Simulation summary

compound & space group & system & experiment & functional & result \\
\hline
Mg4Cu3Ga & P4/mmm & - & - & DFT-PBEsol & frequency of the lowest Γ-point optical mode (negative values denote imaginary frequencies) 83.44 cm⁻¹; ab-plane electron-phonon resistivity at 300 K 7.491 μΩ·cm; phonon contribution to the c-axis resistivity at 300 K 8.525 μΩ·cm; EPC constant λ 0.418; electron MFP at 300 K 12.41 nm \\
Sc3Bi2 & R-3m & - & - & HISS & theoretical energy gap 0.00 eV \\
Ge1 O10 Si3 Sr2 & P-1 & - & - & rigid-ion Morse (force field) & K0 148 GPa \\
Al1 In1 N2 & P3m1 & +0.5% strain applied along the [0001] axis & - & LAK & effective mass of electrons 0.19 mₑ \\
Ag1 Ti2 & I4/mmm & +2% strain along [100], no Poisson relaxation & - & MACE-MPA-0 (machine-learned potential) & total energy per atom referenced to zero strain 4.301 meV/atom; uniaxial tensile stress (negative in compression) 3.879 GPa \\
InN (indium(III) nitride) & F-43m & -4.5% (110) biaxial strain & - & DFT (r2SCAN) & frequency of the lowest Γ-point optical mode (negative values denote imaginary frequencies) 479.7 cm⁻¹ \\
chalcopyrite AgTlSe2 & I-42d & -0.75% biaxial strain in the (100) plane & unstrained AgTlSe2 (P-31m): volume 28.01 Å³/atom (diffraction) & DFT-PBEsol & mean atomic volume 28.3 Å^3/atom \\
Ge1 O8 Sn3 & Immm & - & - & hybrid DFT (HSE06) & E_mix (ref. GeO2 and SnO2, both P42/mnm) 35.03 meV/atom \\
Cu7Si & Fm-3m & +1% uniaxial strain along [110] & - & DFT (LDA) & near-Fermi-level density of states (DOS, window half-width ≈ 0.2 eV) 0.265 states/eV per atom; total energy per atom referenced to zero strain 0.645 meV/atom; uniaxial tensile stress (negative in compression) 1.803 GPa \\
Bi1 Br6 Cs1 Li2 & R-3 & -1% (10-10) biaxial strain & - & hybrid DFT (HSE06) & theoretical minimum direct energy gap 4.300 eV \\
Sc1 Se2 & P-1 & - & - & PET-OMat-S (machine-learned potential) & mean atomic volume 24.9 Å^3/atom \\
SnS2 & Fd-3m & - & SnS2 (P-3m1): band gap 2.28 eV (single crystal, 300 K, indirect, XPS and IPES) & DFT (LDA) & theoretical energy gap 1.02 eV \\
C3 Nb1 Ti2 W3 & P3m1 & lattice parameters set to NbW3Mo2C3 values & - & DFT-PBEsol & ab-plane electron-phonon resistivity at 300 K 31.63 μΩ·cm; phonon contribution to the c-axis resistivity at 300 K 33.65 μΩ·cm; EPC constant λ 0.373; electron MFP at 300 K 6.912 nm \\
Zn3Al & R-3m & - & - & HSE12s & frequency of the lowest Γ-point optical mode (negative values denote imaginary frequencies) 67.14 cm⁻¹ \\
Pt1 Sn4 & Ccce & - & a = 6.426, b = 11.381, c = 6.397 Å (diffraction, on the paper's own axes) & DFT (r2SCAN) & unit-cell edge length a 6.461 Å; cell length b 11.46 Å; unit-cell parameter c 6.459 Å; calculated density 9.305 g cm⁻³; mean NN distance 2.801 Å; mean separation ⟨d⟩ between platinum and its 8 closest neighbors 2.808 Å \\
NbW2Mo & F-43m & - & - & rSCAN & theoretical energy gap 0.00 eV \\